First-principles data

* Si, 2D sheet: LAK WF 4.64 eV
* Cu₄Au in No. 166: PBE E_form 0.05 eV/atom
* rock-salt ZrN in Fm-3m, -1.6% uniaxial strain along [001]: SevenNet-l3i5 (machine-learned potential) minimum optical phonon frequency ω_min at the Γ point (imaginary modes negative) 451.9 1/cm
* Hg₂SSe in No. 160: PBEsol (remark: without LO-TO splitting) highest optical phonon frequency at Γ 244 1/cm
* TaPb₂ScO₆ in No. 25, -2% uniaxial strain along [001]: r2SCAN (remark: doubtful) directional harmonic mean hole mass ⟨1/m_h*⟩⁻¹ 0.587 m_e
* wurtzite SiGe in P63mc, +1% biaxial strain in the (0001) plane: PBEsol relative change in the (0001) interplanar spacing -0.278 %
* 6H-SiC, started as P63mc: LDA computed band gap E_g 1.98 eV [measured: band gap = 3.0 eV (6H, 300 K)]
* SnRuSr₂O₆ in No. 87, -0.8% biaxial strain in the (001) plane: PBEsol lattice constant a 5.542 Å, cell length c 8.167 Å, theoretical density 6.501 g/cm³, mean distance to the closest neighbouring atom 2.102 Å, shortest Sn–neighbor distance in the first coordination shell 2.038 Å, largest Sn–ligand distance in the first coordination shell 2.086 Å
* GeTaVS₆, 2D sheet, +3% uniaxial strain in its plane, at right angles to a shortest lattice vector: PET-OMAD-S (machine-learned potential) E_strained − E_unstrained 0.010 meV per atom, in-plane uniaxial stress (+ tensile, − compressive) 1.107 N/m
* AlInO₃ in No. 194: PBE0 computed band gap E_g 4.75 eV
* Ag₂KBN₂ in No. 139: PBEsol theoretical density 5.561 g/cm³, mean distance to the closest neighbouring atom 1.959 Å, lattice constant a 4.112 Å, cell length c 10.37 Å, ⟨d_NN⟩ (K site, 20-fold coordination) 3.187 Å
* Sc₃InN₄ in No. 187: r2SCAN (remark: without LO-TO splitting) highest optical phonon frequency at Γ 606 1/cm
* MgTa2O6 in P42/mnm, +1.2% uniaxial strain along [001]: PBEsol directional harmonic mean hole mass ⟨1/m_h*⟩⁻¹ 1.907 m_e, E_strained − E_unstrained 1.548 meV per atom, uniaxial normal stress (compression negative) 3.794 GPa
* Cu₃YTe₃ in No. 148: HSE06 computed band gap E_g 1.21 eV [measured: Cu3YTe3 (trigonal, P-3): band gap = 0.72 eV (thermal gap from conductivity)]
* β-Cu₂P₂O₇ in No. 12: LDA+U largest local magnetic moment (spin contribution) 0.669 μ_B
* CuAgO in No. 63: PBEsol electron band mass 5.09 m_e
* Al₂Ga₄P₃As₃ in No. 6: PET-OMat-S (machine-learned potential) E_form -0.42 eV/atom
* CuNi₂Co in No. 12, -2% biaxial strain in the (001) plane: PBEsol lattice constant a 7.990 Å, b-axis length 2.402 Å, cell length c 4.375 Å, theoretical density 9.588 g/cm³, mean distance to the closest neighbouring atom 2.402 Å, shortest Ni–neighbor distance in the first coordination shell 2.402 Å
* matlockite (PbFCl) in P4/nmm, at 2 GPa: r2SCAN electron band mass 0.42 m_e
* rock salt TiC: PBE stiffness matrix element C44 169.9 GPa, Poisson's ratio ν_H in the Hill approximation 0.210, longitudinal sound speed in the polycrystalline material 10.02 km/s, isotropic aggregate V_S 6.072 km/s, θ_D from elastic constants 921.9 K [measured: C44 = 175 GPa (cubic, single crystal, 298 K), Poisson's ratio = 0.17 (sound velocity), longitudinal speed of sound = 10.09 km/s (ceramic, 96% dense, pulse-echo ultrasonic), transverse speed of sound = 6.1 km/s (ceramic, 96% dense, pulse-echo ultrasonic), Debye temperature = 841 K]
* AlGa₂InP₄ in No. 8, +2% biaxial strain in the (010) plane: PBEsol computed lowest direct bandgap 0.966 eV
* B₄P₃N in No. 215: PBEsol computed band gap E_g 0.44 eV
* Al2B2N3P in P-6m2: HSE03 computed lowest direct bandgap 1.159 eV
* cubic TiBaO₃ in No. 221, -1.5% biaxial strain in the (001) plane: PBEsol minimum optical phonon frequency ω_min at the Γ point (imaginary modes negative) -231.4 1/cm